Calculated properties

TiN was studied in PBE, where its bulk modulus equals 281 GPa. As measured, it has a bulk modulus of 318 GPa (rock-salt). Within MACE-MPA-0 (machine-learned potential), KFe2Hg9 (P6/mmm) is found to have a bulk modulus of 27 GPa. Within revPBE+D3(BJ), Li3Cd (Fm-3m) is found to have a bulk modulus of 28 GPa. Within PET-OMat-S (machine-learned potential), GaIn3AsSb3 (Cm, No. 8) is found to have a bulk modulus of 41 GPa. Ga2Cu9Au (P3m1, No. 156) was studied in SevenNet-l3i5 (machine-learned potential), where its bulk modulus equals 129 GPa. beta′-ZnAu was studied in LDA, where its bulk modulus equals 160 GPa. Experiment gives it a bulk modulus of 138.4 GPa (single crystal, from measured elastic constants). Nb2Ta2ZrN5 (I4/mmm, No. 139) was studied in PET-OMAD-S (machine-learned potential), where its bulk modulus equals 291 GPa. ZnGeN2 (R3m, No. 160) was studied in r²SCAN, where its bulk modulus equals 167 GPa. In4SeS3 (Pm, No. 6) was studied in PET-OMat-S (machine-learned potential) (remark: doubtful: it relaxed to a cell whose proportions differ from the given one's by over 8%), where its bulk modulus equals 19 GPa. Within PBEsol, wurtzite MgS (P63mc) is found to have a bulk modulus of 58 GPa. In experiments on MgS (Fm-3m), the bulk modulus is 78.9 GPa (powder, high-pressure equation of state). Within r²SCAN, FeSi-type AlPt is found to have a bulk modulus of 206 GPa. RbInBr4 (P21/c) was studied in PET-OMat-S (machine-learned potential), where its bulk modulus equals 13 GPa. Within MACE-MPA-0 (machine-learned potential), InLaLi2 (Fm-3m, No. 225) is found to have a bulk modulus of 52 GPa. B1 TiC was studied in PBE, where its bulk modulus equals 254 GPa. In the lab, TiC (Fm-3m) shows a bulk modulus of 242 GPa (NaCl structure, from elastic constants). In2GaSb3 (Cm) was studied in PBE, where its bulk modulus equals 39 GPa. Within MACE-MPA-0 (machine-learned potential), TaGaB4 (Pmmm) (remark: doubtful: it relaxed to a cell whose proportions differ from the given one's by over 8%) is found to have a bulk modulus of 264 GPa. bromargyrite (AgBr) was studied in PET-OMAD-S (machine-learned potential), where its bulk modulus equals 51 GPa. Experiment gives AgBr (Fm-3m) a bulk modulus of 40.6 GPa (rock salt, single crystal, from stiffness constants). Within PET-OMAD-S (machine-learned potential), Nb5HfC3N3 (Cm, No. 8) is found to have a bulk modulus of 275 GPa. Within PBE+D3, Al2NP (R3m, No. 160) (remark: doubtful: the k-mesh, or the interpolation on it, may be too coarse) is found to have a bulk modulus of 113 GPa. InAlN2 (P4/mmm, No. 123) (on the lattice of ScInN2) was studied in PBEsol, where its bulk modulus equals 127 GPa. Within PBE, In2CN (R-3m) (on the lattice of Sc2CN) is found to have a bulk modulus of 230 GPa. InSc2YN4 (I-4m2, No. 119) was studied in PET-OMat-S (machine-learned potential), where its bulk modulus equals 166 GPa. CoTaZrSi2 (I-4m2, No. 119) was studied in PET-OMat-S (machine-learned potential), where its bulk modulus equals 164 GPa. Within PET-OMat-S (machine-learned potential), FeMn (Pm-3m, No. 221) is found to have a bulk modulus of 221 GPa.